Computed values

| compound | space group | method | volume [Å³ per atom] | measured |
|---|---|---|---|---|
| alpha-WB | I41/amd | PBE | 10.5 | volume = 10.27 Å³/atom (diffraction) |